According to PBE+D3, rhombohedral Al₂Se₂Te (R3̄m) has a lowest optical phonon at the zone centre (negative if imaginary) of -40.96 cm⁻¹.

At the r2SCAN meta-GGA level, OsPb (P213) shows a shear modulus (Hill average) of 44.56 GPa, a Young's modulus (Hill average) of 121.2 GPa, an elastic constant C11 of 186.6 GPa, an elastic constant C12 of 123.2 GPa, an elastic constant C44 of 56.01 GPa and a Poisson's ratio (Hill average) of 0.360.

At the PET-OMAD-S (machine-learned potential) level, orthorhombic Cu₆SnSi (Pmm2) shows a shear modulus (Hill average) of 46.44 GPa and a Young's modulus (Hill average) of 124.5 GPa.

At the PBE+D3(BJ) level, rhombohedral GaVGe₂ (R3m) (at 1 GPa) shows a volume of 16.1 Å³ per atom.

According to DFT-LDA, fluorite-type ScH2 (Fm-3m) has a volume of 8.5 Å³ per atom. Measurements on it find a volume of 9.12 Å³/atom (diffraction).

According to HSE06@PBE, α-Ga₂O₃ (R3̄c) has a calculated band gap of 4.41 eV. Measurements on it find a band gap of 5.1 eV (α, corundum).

At the RPBE+D3 level, orthorhombic GaAlNP (Pmc2₁) shows a volume of 15.6 Å³ per atom.

According to rev-vdW-DF2, monoclinic MoWTe₄ (C2/m) (+1.2% uniaxial strain along [010]) has an energy relative to the unstrained cell of 1.276 meV/atom and a uniaxial stress, positive in tension of 1.376 GPa.

At the r2SCAN meta-GGA level, tetragonal NaTaSO₂ (P4/mmm) (-1% biaxial strain in the (110) plane) shows an electron effective mass of 0.30 electron masses.

At the DFT (PBE) level, hexagonal ZnSiN₂ (P6̄m2) (at 4 GPa) shows a density of states within about 0.2 eV of the Fermi level of 0.367 states/eV per atom and a mean Fermi velocity of 3.792 10⁵ m/s.

At the r2SCAN meta-GGA level, WSiC2 (Cm) (-2.4% biaxial strain in the (001) plane, other dimensions held) shows a density of states within about 0.4 eV of the Fermi level of 0.300 states/eV per atom, an energy relative to the unstrained cell of 25.77 meV/atom and a mean in-plane stress, positive in tension of -15.34 GPa.

At the r2SCAN meta-GGA level, monoclinic Ru₃PtNi₈ (C2/m) (on the lattice of Fe3PtNi8) shows a calculated band gap of 0.00 eV.

According to MACE-MPA-0+D3(BJ) (machine-learned potential), tetragonal In₂PSb (P4̄m2) (on the lattice of In2PAs) (remark: without LO-TO splitting) has a highest zone-center phonon of 341 cm⁻¹.

According to DFT (PBEsol), monoclinic TiMo₃C₄ (C2/m) (-1% biaxial strain in the (001) plane) has a density of states within about 0.2 eV of the Fermi level of 0.445 states/eV per atom, an energy relative to the unstrained cell of 4.753 meV/atom and a mean in-plane stress, positive in tension of -7.305 GPa.

According to DFT (PBE), 3C-SiC (+3% uniaxial strain along [110]) (remark: without LO-TO splitting) has a highest zone-center phonon of 776 cm⁻¹. Measurements on unstrained SiC (3C (zinc blende), F-43m) find a highest zone-centre phonon of 797.5 cm⁻¹ (292 K, FTIR reflectance).

At the DFT (PBE) level, a two-dimensional crystal of GaTe shows a calculated band gap of 1.48 eV.